First-principles data

Q: What does MACE-MPA-0 (machine-learned potential) give for Au$_2$Ag$_6$Bi intermetallic in Immm?
A: The V/N is 19.5 Å³ per atom.

Task: estimate the SCAN result for Al$_2$OTe$_2$ in Imm2.
Answer: V/N 28.2 Å³ per atom

Task: estimate the DFT-PBEsol result for TaBi$_2$PO$_{10}$ in Fmmm (at 8 GPa).
Answer: V/N 11.8 Å³ per atom

Task: estimate the DFT-HSE06 result for UAgCu$_4$ intermetallic in F$\bar{4}$3m (remark: not the ground state; doubtful).
Answer: V/N 15.5 Å³ per atom

Task: estimate the rev-vdW-DF2 result for C$_3$IN in P2$_1$/m.
Answer: V/N 20.9 Å³ per atom

Q: What does PET-OMat-S (machine-learned potential) give for Zr$_2$MoSb (zirconium molybdenum antimonide) in P4/mmm?
A: The V/N is 20.5 Å³ per atom.

Task: estimate the DFT-PBEsol result for HfSn$_3$O$_8$ (hafnium tin oxide) in C2/m.
Answer: V/N 12.3 Å³ per atom

Q: What does SevenNet-l3i5 (machine-learned potential) give for BiInO$_3$ (bismuth indium oxide) in Pcca?
A: The V/N is 16.4 Å³ per atom.
As measured, BiInO3 (Pna21) has a volume of 13.99 Å³/atom (diffraction).

Q: What does DFT-r2SCAN give for wurtzite-stannite Cu$_2$ZnSnS$_4$ (at 8 GPa)?
A: The V/N is 18.2 Å³ per atom.
Measurements on Cu2ZnSnS4 (I-4) at ambient pressure find a volume of 20.02 Å³/atom (293 K, diffraction).

Task: estimate the DFT-r2SCAN result for LaLuCu$_2$O$_6$ (lanthanum lutetium copper oxide) in R32.
Answer: V/N 11.0 Å³ per atom

Task: estimate the DFT-PBEsol result for NiTi in P-3 (+2% biaxial strain in the (0001) plane).
Answer: V/N 13.3 Å³ per atom
As measured, unstrained NiTi (P-3) has a volume of 13.66 Å³/atom (diffraction).

Task: estimate the DFT-HSE06 result for Sr2Cu2BiSb in P-4m2.
Answer: V/N 26.9 Å³ per atom

Q: What does r2SCAN+D3(BJ) give for MoTe$_2$ (molybdenum telluride) in P2$_1$/m?
A: The V/N is 25.7 Å³ per atom.
Experimentally, MoTe2 (P63/mmc) has a volume of 24.96 Å³/atom (diffraction).

Task: estimate the MACE-MPA-0 (machine-learned potential) result for Zr3Ti3Sn2 in P-6m2.
Answer: V/N 20.0 Å³ per atom

Task: estimate the DFT-r2SCAN result for Co$_6$NiSn$_2$Si$_2$ (cobalt nickel tin silicide) in P3m1.
Answer: V/N 12.7 Å³ per atom

Task: estimate the DFT-r2SCAN result for LaY$_3$Zn$_3$Ga intermetallic in R$\bar{3}$m (R-3m order with 25% unlike pairs).
Answer: V/N 23.7 Å³ per atom

Q: What does WC give for H$_8$As$_2$ClF in F$\bar{4}$3m?
A: The V/N is 11.0 Å³ per atom.

Q: What does DFT-r2SCAN give for CuAlTe2 in I-42d (+0.8% uniaxial strain along [100])?
A: The V/N is 27.5 Å³ per atom.

Task: estimate the DFT-PBEsol result for TaNb$_2$P$_3$ (tantalum niobium phosphide) in Immm (at 3 GPa).
Answer: V/N 15.6 Å³ per atom

Q: What does DFT-r2SCAN give for Pb$_2$SnTiO$_6$ (lead tin titanium oxide) in Fm$\bar{3}$m?
A: The V/N is 12.9 Å³ per atom.

Q: What does PET-OMAD-S (machine-learned potential) give for lacunar spinel V$_4$GaS$_8$ in F$\bar{4}$3m (+1.5% biaxial strain in the (001) plane)?
A: The V/N is 16.8 Å³ per atom.
As measured, unstrained V4GaS8 (F-43m) has a volume of 17.34 Å³/atom (diffraction).

Task: estimate the DFT-r2SCAN result for Ti2Ru3Ni2Al3 in P4mm.
Answer: V/N 13.3 Å³ per atom

Task: estimate the HSEsol result for Ti4NiAg in P4/mmm.
Answer: V/N 15.3 Å³ per atom

Task: estimate the DFT-HSE06 result for YGe$_3$ (yttrium germanide) in Cmcm (+2% biaxial strain in the (100) plane).
Answer: V/N 21.0 Å³ per atom

Task: estimate the DFT-PBEsol result for Ga$_2$Ti$_2$O$_7$ (gallium titanium oxide) in C2/m.
Answer: V/N 12.0 Å³ per atom

Q: What does r2SCAN+rVV10 give for Ga$_5$N$_4$Sb in R3m?
A: The V/N is 14.5 Å³ per atom.

Task: estimate the r2SCAN+rVV10 result for TaCr$_3$Al$_2$C$_2$ (tantalum chromium aluminum carbide) in P3m1.
Answer: V/N 11.7 Å³ per atom

Task: estimate the DFT-r2SCAN result for In4NPAs2 in P3m1.
Answer: V/N 24.4 Å³ per atom

Task: estimate the LAK result for 3C-BaRuO$_3$.
Answer: V/N 13.7 Å³ per atom
When BaRuO3 (R-3m) is measured, the volume is 13.78 Å³/atom (diffraction).

Q: What does MACE-MPA-0 (machine-learned potential) give for Ba2CoZnO2S2 in P3m1 (+2.4% biaxial strain in the (0001) plane)?
A: The V/N is 22.6 Å³ per atom.

Task: estimate the DFT-PBEsol result for Ga$_2$AlN$_2$Sb in P3m1.
Answer: V/N 15.8 Å³ per atom

Q: What does MS1 give for CaYCo$_2$Si (calcium yttrium cobalt silicide) in Imm2?
A: The V/N is 18.1 Å³ per atom.